Formula & Space group & Case & Method & Remark & Result & measured \\
\hline
Ag1 Bi1 O3 & C2/m & - & SevenNet-0 (machine-learned potential) & - & cell volume per atom 16.5 Å³ per atom & Ag1 Bi1 O3 (R-3): volume 14.81 Å³/atom (diffraction) \\
MgCl2 & I-42d & - & GGA-PBEsol & doubtful & a 6.045 Å; unit-cell parameter c 10.13 Å & - \\
Ag2 S1 Sc2 Se3 & C2 & - & HISS & - & B_0 51 GPa & - \\
TaW2CN2 & Cm & - & r²SCAN & - & ⟨d⟩ from the Ta site to its 6 NNs 2.206 Å & - \\
As2 Ba2 Ca2 O1 & I4/mmm & - & HSE & without LO-TO splitting & highest optical phonon frequency at Γ 320 cm-1 & - \\
Cs4H4SeS3 & Cm & - & r2SCAN+D3(BJ)-ATM & - & one-third of the trace of the high-frequency dielectric tensor 2.727; n_avg (long-wavelength limit, mean over directions) 1.651 & - \\
WSi2C3 & P3m1 & - & vdW-DF & - & calculated bandgap energy 0.00 eV & - \\
Pd1 S1 & P4_2/mmc & - & r²SCAN & - & B_0 111 GPa & - \\
Au2 Cu1 In3 Ni3 Pd3 & P-1 & - & GGA-PBEsol & - & B_0 167 GPa & - \\
Br2 Cl4 In1 Sc1 & C2 & - & PET-OMAD-S+D3(BJ) (machine-learned potential) & - & formation energy -1.67 eV/atom & - \\
Ba3Lu2S6 & I4/mmm & - & r2SCAN-L & - & cell volume per atom 29.1 Å³ per atom & - \\
AgIn2PS2 & I-4m2 & on the lattice of AgIn2AsS2 & r²SCAN & - & mean distance to the closest neighbouring atom 2.548 Å; ⟨d⟩ from the P site to its 4 NNs 2.562 Å & - \\
Sr2FeO3 & Immm & - & optB86b-vdW & - & net spin moment 0.43 Bohr magnetons per atom & - \\
As1 Ga1 In1 P1 & P3m1 & - & r²SCAN & - & a 4.077 Å; unit-cell parameter c 20.23 Å; density 4.969 g cm⁻³; mean distance to the closest neighbouring atom 2.470 Å & - \\
Al1 B2 P2 Sb1 & P3m1 & lattice fixed to that of GaB2P2Sb & HISS & - & calculated minimum direct band gap 1.821 eV & - \\
Mg1 O6 Ta2 & Imm2 & - & LDA & doubtful: it includes the strain energy of another functional's geometry & formation energy -3.15 eV/atom & - \\
Cu2 Mg3 Rh1 & P4/mmm & - & MACE-MPA-0 (machine-learned potential) & - & B_0 76 GPa & - \\
4H-Ge & - & (11-20) biaxial strain, ε = +2.4% & Tersoff (force field) & without LO-TO splitting & highest optical phonon frequency at Γ 324 cm-1 & unstrained Ge (diamond, Fd-3m): highest zone-centre phonon 300.7 cm⁻¹ (single crystal, 298 K, Raman scattering) \\
Ba1 Cd3 Pt1 & I4mm & - & HSE & - & formation energy -0.45 eV/atom & - \\
Ba2 S4 Si1 & P2_1/m & - & rev-vdW-DF2 & - & CBM effective mass 0.96 m_e & - \\
Au1 C4 N3 & Ima2 & - & r2SCAN+D3(BJ) & - & Γ-point frequency of the computational cell's topmost phonon branch 2332 cm-1 & - \\
Al1 Cu2 S3 Se1 Tl1 & P1 & - & GAM & - & cell volume per atom 22.7 Å³ per atom & - \\
Li1 Ni2 & P-3m1 & - & HSE & - & cell volume per atom 11.5 Å³ per atom & - \\
MoVB4 & Immm & - & r2SCAN+SOC & - & density of states within about 0.2 eV of the Fermi energy 0.416 states/eV per atom & - \\